A (010)-oriented surface of monoclinic Al3PAsSb (space group Cm) (film thickness 8.2 Å) was studied in DFT (PBEsol), where its calculated band gap equals 0.98 eV.
α-MgH2 (space group P42/mnm) was studied in r2SCAN+D4, where its calculated band gap equals 4.36 eV.
Experiment gives bulk Bi2Se2Te (alloy, R-3m) a band gap of 0.25 eV (ARPES at 10-80 K). A nanosheet of skippenite (Bi2Se2Te) (space group R-3m) (number of layers: 2) was studied in PBEsol+D3(BJ), where its calculated band gap equals 0.69 eV.
Within rVV10, monoclinic Al5YN6 (space group P2/m) is found to have a calculated band gap of 1.98 eV.